r2SCAN run on GeSb2Te4 (R-3m) finished: length of lattice vector a = 4.303 Å, cell length c = 39.12 Å [expt.: a = 4.252, c = 41.13 Å (21-layer polytype, powder, X-ray diffraction)]
PBEsol run on NiMg₃F₈ (P2/m, monoclinic), O_F (site 2 of 4), 6.25% O finished: length of lattice vector a = 4.630 Å, b-axis length = 3.061 Å, cell length c = 9.282 Å, average distance from the dopant site to its 3 nearest neighbors = 1.992 Å, volumetric strain based on volume per atom = 0.464 %
PBE run on iron palladium (FePd) (R-3m, rhombohedral), Co_Fe, 1 in 16 finished: length of lattice vector a = 2.714 Å, cell length c = 13.04 Å, average distance from the dopant site to its 12 nearest neighbors = 2.685 Å, volumetric strain based on volume per atom = -0.230 %
r2SCAN run on V₂CAs MAX phase finished: length of lattice vector a = 3.113 Å, cell length c = 11.25 Å, ρ_calc = 6.642 g cm⁻³, mean NN distance = 2.187 Å, minimum atomic pair distance r_min = 2.072 Å [expt.: a = 3.11, c = 11.3 Å (MAX phase), density = 6.63 g/cm³ (theoretical density from lattice parameters)]
PBEsol run on Sb₂SSeTe, two-dimensional (2D) nanosheet finished: length of lattice vector a = 4.035 Å, b-axis length = 6.984 Å, thickness between the outermost atoms = 7.275 Å
r2SCAN run on W₃Nb₂ (Fmmm, orthorhombic) finished: length of lattice vector a = 3.209 Å, b-axis length = 4.530 Å, cell length c = 22.83 Å
PBE run on ordered Na₀.₅Li₀.₅TaO₃ (R3, rhombohedral) finished: length of lattice vector a = 5.398 Å, cell length c = 13.88 Å
PBEsol run on Li4AgCuBi2 (R3m) finished: length of lattice vector a = 4.655 Å, cell length c = 22.79 Å
PBE run on Hf₃O (R-3c, rhombohedral) finished: length of lattice vector a = 5.598 Å, cell length c = 15.39 Å
PBE run on Zn₅CdO₆ (P3m1, trigonal), Cu_Zn (site 2 of 5), 1 in 15 finished: length of lattice vector a = 3.325 Å, cell length c = 16.28 Å, average distance from the dopant site to its 4 nearest neighbors = 2.025 Å, volumetric strain based on volume per atom = -0.067 %
PBE run on PbMnO4 (Cmmm), under -1.2% of biaxial strain in the (001) plane ({001} on the underlying tetragonal axes) finished: length of lattice vector a = 6.611 Å, b-axis length = 6.736 Å, cell length c = 3.190 Å
PBE+D3(BJ) run on HfSSe (P3m1, trigonal) finished: length of lattice vector a = 3.656 Å, cell length c = 5.929 Å
PBEsol run on Cu₄AgRh₃ (P3m1, trigonal) finished: length of lattice vector a = 2.654 Å, cell length c = 17.06 Å
PBE run on CoCu₂O₃ (Pmmn, orthorhombic) (remark: not the ground state) finished: length of lattice vector a = 3.780 Å, b-axis length = 9.579 Å, cell length c = 3.689 Å, ρ_calc = 5.820 g cm⁻³, mean NN distance = 1.940 Å, minimum atomic pair distance r_min = 1.935 Å [expt.: a = 3.98, b = 9.409, c = 3.198 Å (diffraction, on the paper's own axes)]
PBE run on MoZr₂HfC₄ (Cm, monoclinic) finished: length of lattice vector a = 10.79 Å, b-axis length = 3.248 Å, cell length c = 5.620 Å, ρ_calc = 8.645 g cm⁻³, mean NN distance = 2.264 Å, ∠(a, c) of the conventional cell = 100.0 deg
PBE run on ordered Mg₀.₅Zn₀.₅O (R3m, rhombohedral), F_O (next to 3 Mg and 1 Zn), under +3% of biaxial strain in the (0001) plane ({111} on the underlying cubic axes), 12.5% F finished: length of lattice vector a = 3.369 Å, cell length c = 15.91 Å, average distance from the dopant site to its 4 nearest neighbors = 2.173 Å, volumetric strain based on volume per atom = 2.092 %